{"compound": "anti-CdCl2-type cesium monoxide", "space_group": "R3̄m, no. 166", "system": "-3.6% biaxial strain in the (0001) plane, other dimensions held", "method": "DFT-PBEsol", "lowest zone-center optical phonon frequency (negative if imaginary) [1/cm]": 52.28, "orientationally averaged electronic relative permittivity εr,∞": 4.852, "polarization-averaged long-wavelength refractive index": 2.203}
{"compound": "Zn₂PCl", "space_group": "P3m1, no. 156", "method": "PBE+D3(BJ)", "elastic stiffness constant C44 [GPa]": 8.31, "VRH Poisson's ratio": 0.339}
{"compound": "Al4Se3S", "space_group": "P3m1", "method": "DFT (LDA)", "me* [m₀]": 0.47}
{"compound": "B27 iron monoboride", "system": "-1.2% biaxial strain in the (100) plane", "method": "MACE-MPA-0 (machine-learned potential)", "volume [A^3/atom]": 8, "experimental value": "unstrained FeB (Pnma): volume 8.23 Å³/atom (300 K, diffraction)"}
{"compound": "K₂AgI₃", "space_group": "P3̄m1, no. 164", "method": "DFT-r2SCAN", "me* [m₀]": 0.33}
{"compound": "Co₂PtSi₆", "space_group": "P3̄m1, no. 164", "method": "DFT-PBEsol", "N(E) within ~0.2 eV of EF [states/eV per atom]": 0.254}
{"compound": "2H-SiC", "space_group": "P63mc", "system": "+1.5% shear strain between [1-100] and [0001]", "method": "GW (G₀W₀@PBE)", "calculated minimum direct band gap [eV]": 4.988, "experimental value": "unstrained SiC (cubic, F-43m): smallest direct gap 6.0 eV (300 K)"}
{"compound": "cubic PbVO3", "space_group": "Pm-3m", "system": "at 12 GPa", "method": "PET-OMat-S (machine-learned potential)", "volume [A^3/atom]": 12, "experimental value": "PbVO3 (P4mm) at ambient pressure: volume 13.45 Å³/atom (90 K, diffraction)"}